Task: estimate the PBE0 result for rhombohedral BiFeO3 (space group R3c) (at 5 GPa).
Answer: computed minimum direct energy gap 4.094 eV and highest spin moment of any atom 4.120 Bohr magnetons
In the lab, BiFeO3 (rhombohedrally distorted perovskite, R3c) at ambient pressure shows an ordered moment of 4.11 μB (single crystal, for Fe).

Q: What does PBEsol give for CuCoLa2Sb4 (space group P-4m2)?
A: The near-Fermi-level density of states (DOS, window half-width ≈ 0.2 eV) is 0.692 states/eV per atom, the spin polarization around the Fermi energy is -30.69 % and the highest spin moment of any atom is 0.684 Bohr magnetons.

Q: What does optB86b-vdW give for Si (space group Ia-3)?
A: The energy relative to the C2/m phase is 56.43 meV/atom.

Q: What does PBEsol give for InAlNSb (space group R3m)?
A: The near-Fermi-level density of states (DOS, window half-width ≈ 0.2 eV) is 0.246 states/eV per atom.

Q: What does PBE give for chalcopyrite silver aluminum selenide (+1.5% biaxial strain in the (110) plane)?
A: The lowest zone-center optical phonon frequency (negative if imaginary) is 29.18 1/cm.

Task: estimate the r2SCAN result for YGaAl2N4 (space group C2/m) (-1% uniaxial strain along [100]).
Answer: maximum distance from Al to its first-shell neighbors 2.294 Å and avg. transverse strain ε_T 0.268 %

Q: What does WC give for GaInO3 (space group R32)?
A: The computed minimum direct energy gap is 1.785 eV.
Experimentally, GaInO3 (β-Ga2O3 type, C2/m) has a band gap of 3.3 eV (approximate).

Task: estimate the PBEsol result for Ti2SnBa3O9 (space group Cmm2).
Answer: computed electronic band gap 2.4 eV

Q: What does rigid-ion Morse (force field) give for zinc metastannate (space group Pnma)?
A: The energy relative to the R32 phase is -7.01 meV/atom.

Q: What does PBE+D3(BJ) give for TiHfS4 (space group P-3m1) (+1.2% uniaxial strain along [0001])?
A: The volume per atom is 20 Å^3/atom.

Q: What does optB88-vdW give for Al8P7As (space group R3)?
A: The average electron effective mass is 0.15 mₑ.

Task: estimate the revTPSS result for SnZnTe2 (space group R-3m) (at 3 GPa).
Answer: near-Fermi-level density of states (DOS, window half-width ≈ 0.2 eV) 0.313 states/eV per atom and mean carrier speed at the Fermi energy 8.296 10⁵ m/s